First-principles data

crystal, space group, system, theory, volume [Å³/atom], experimental value
RbK2MnO3, C2/m, -, PBE+U, 20, -
InSbNi2O6, R3, -, CHGNet 0.3.0 (machine-learned potential), 11, -
rock-salt ZrN, Fm-3m, -, DFT (LDA), 12, volume = 11.99 Å³/atom (diffraction)
Al2AsSb, Pmm2, -, LDA+SOC, 20, -
orthorhombic LiAlPb2O6, Pmm2, -, DFT (PBE), 14, -
Zn3HgTe4, P63mc, -, DFT (PBEsol), 29, -
cubic perovskite CsCdF3, -, -2.4% biaxial strain in the (001) plane, DFT (PBEsol), 17, -
rhombohedral Cd2HfGeO6, R3, at 4 GPa, DFT (PBEsol), 11, -
tetragonal NbAs, I4_1md, +1% biaxial strain in the (110) plane, PET-OMat-S (machine-learned potential), 18, unstrained NbAs (I41md): volume = 17.39 Å³/atom (diffraction)
NaCl-type ZrS, -, -, DFT (PBEsol), 17, ZrS (P4/nmm): volume = 19.88 Å³/atom (diffraction)
orthorhombic MnFe2, Fmmm, -3% biaxial strain in the (001) plane, DFT (PBEsol), 10, -
tetragonal Hf2N, P4_2/mnm, +2.4% biaxial strain in the (001) plane, SevenNet-l3i5 (machine-learned potential), 16, -
monoclinic GeSiN2O, P2_1, +1.2% biaxial strain in the (001) plane, DFT (LDA), 13, -
orthorhombic PbSnO2, Cmc2_1, at 3 GPa, rVV10, 18, -
hexagonal ScTlS2, P6_3/mmc, +2% biaxial strain in the (10-10) plane, DFT (r2SCAN), 24, -
Mo2Se3Te, P3m1, -0.75% uniaxial strain along [0001], PET-MAD-S 1.6+D3(BJ) (machine-learned potential), 22, -
rhombohedral ZnCdC2O6, R-3, -, DFT (PBEsol), 10, -
HfZrCN, R3m, -1.6% biaxial strain in the (0001) plane, DFT (PBEsol), 12, -
hexagonal SiC, P6_3/mmc, -, DFT (r2SCAN), 8, SiC (R3m): volume = 10.35 Å³/atom (diffraction)
rhombohedral Hg4ZnTe5, R3m, -, DFT (PBEsol), 33, -
sulvanite Cu3NbS4, P-43m, +1% uniaxial strain along [001], DFT (LDA), 20, "unstrained Cu3NbS4 (P-43m): volume = 20.80 Å³/atom (294 K, diffraction)"
hexagonal Eu2Ag12As7, P-6, -, PBE+U, 21, -
β-Sb2Te3, -, -, MACE-MPA-0+D3(BJ) (machine-learned potential), 31, Sb2Te3 (R-3m): volume = 31.24 Å³/atom (diffraction)
tetragonal La2MnVO6, P4/mmm, -, DFT (PBE), 12, -
trigonal Al2NCl, P3m1, at 2 GPa, rVV10, 17, -
rhombohedral PbC, R-3m, -, DFT (PBEsol), 21, -
rhombohedral Ge4SnSeTe4, R3m, -, DFT (LDA), 26, -
SiP2O7, P63/m, -, DFT (PBE), 12, SiP2O7 (P21/c): volume = 10.88 Å³/atom (diffraction)
trigonal CdIn2SiO4, P-3m1, -, PBE+D3(BJ), 15, -
monoclinic ScAlN2, C2/m, -, DFT (PBEsol), 11, -
hexagonal Ta2MoN3, P-6, -, DFT (PBE), 11, -
tetragonal Cs2SnPbCl6, P4/mmm, at 8 GPa, DFT (PBEsol), 28, -